Calculations on K2CoCl6 (space group Fm-3m) with r2SCAN+U yield a formation energy of -1.28 eV per atom.

Calculations on LaAu2Sb (space group R-3m) (no spin) with DFT-r2SCAN yield a modulus of elasticity in shear of 17 GPa and a Young's modulus of elasticity of 47 GPa.

With DFT-r2SCAN, we obtain for CoSnF6 (space group R-3) a cell volume per atom of 13.3 Å³/atom. In experiments on it, the volume is 13.65 Å³/atom (diffraction).

Calculations on RbTlAg$_2$I$_6$ (space group No. 1) with DFT-HSE06 yield a calculated E$_{gap}$ of 1.70 eV.